When SrI2 (strontium diiodide) (Fm-3m, No. 225) ((001) plane strained biaxially by +3%) is calculated with r²SCAN, the volume is 46 Å³ per atom. Experimentally, unstrained SrI2 (Pbca) has a volume of 41.18 Å³/atom (diffraction).
When MoP (P-6m2) (-3% biaxial strain in the (0001) plane, other dimensions held) is calculated with WC, the calculated band gap is 0.0 eV. Experimentally, unstrained MoP (P-6m2) has a band gap of 0 eV (a metal, no gap).
We ran SevenNet-0 (machine-learned potential) on Pd2SiGe (Pmc21, No. 26) and found that its lowest optical phonon at the zone centre (negative if imaginary) is 52.67 cm⁻¹.
We ran LAK on In2PI (R-3m, No. 166) (external pressure of 4.5 GPa) and found that its density of states within about 0.2 eV of the Fermi level is 0.417 states/eV per atom and its mean Fermi velocity is 7.136 10⁵ m/s.
When Al10P8SbAs (Pm, No. 6) is calculated with HSE03 (remark: doubtful: the step to a band edge, which was taken from another method's bands, may not hold here), the calculated band gap is 0.9 eV.
When GaPO4 (gallium(III) phosphate) (I-4, No. 82) is calculated with GW (G0W0 from PBE), the calculated band gap is 7.7 eV. As measured, GaPO4 (P3121) has a band gap of 7.1 eV.
When GaBNAs (R3m, No. 160) (external pressure of 2 GPa) is calculated with LDA, the density of states within about 0.2 eV of the Fermi level is 0.136 states/eV per atom.
We ran r²SCAN on Ru5Ta4Ti (P4/mmm, No. 123) and found that its volume is 16 Å³ per atom.